DFT results

When MnCo2In3 [P4/mmm] is calculated with rVV10, the density of states within about 0.2 eV of the Fermi energy is 0.739 states/eV per atom, the spin polarization ratio near the Fermi energy is -11.94 % and the max. atomic spin moment ms is 3.139 μB.

When Fe4 Mn5 Ni1 [P4/mmm] is calculated with optPBE-vdW, the theoretical energy gap is 0.00 eV.

We ran HSE06+BSE on anatase titanium dioxide (+2.25% shear strain between [001] and [100]) and found that its exciton binding energy (lowest direct state) is 0.333 eV, its energy of the first bright exciton is 3.681 eV and its n(589 nm) with excitonic effects is 2.544. In the lab, TiO2 (I41/amd) shows an exciton binding of 0.18 eV (for the direct exciton, relative to the direct gap, at 20 K, by photoemission and ellipsometry, on an n-doped single crystal). In the lab, unstrained TiO2 (anatase, I41/amd) shows a refractive index of 2.6 (at 589 nm, single listed index).

When Zn2TiO4 [P4122] is calculated with HSEsol, the theoretical direct band gap is 4.128 eV. In experiments on Zn2TiO4 (cubic inverse spinel, Fd-3m), the optical gap is 3.56 eV (direct Tauc plot, phase assigned within multiphase powder, diffuse reflectance Tauc plot).

When Ge1 Rh2 Ti1 [Fm-3m] is calculated with HSE06, the density of states within about 0.2 eV of the Fermi energy is 0.876 states/eV per atom and the average band velocity magnitude at EF is 2.587 10⁵ m/s.

When Ti2Ta2Se7Te [Pm] is calculated with rev-vdW-DF2, the volume per atom is 22.4 Å^3/atom.

We ran MGGAC on AuScBrI3 [P1] and found that its theoretical energy gap is 2.72 eV.

When Ca₂SnO₄ (calcium orthostannate) [Pbam] (-1.5% biaxial strain in the (010) plane) is calculated with HSE06, the a-axis lattice constant is 5.660 Å, the lattice constant b is 9.907 Å, the lattice constant c is 3.217 Å, the ρ is 4.839 g cm⁻³, the mean distance to the closest neighbouring atom is 2.142 Å and the shortest bond length from O to its first coordination sphere is 2.033 Å. In experiments on Ca2SnO4 (Pbam), a = 5.754, b = 9.702, c = 3.266 Å (diffraction, on the paper's own axes).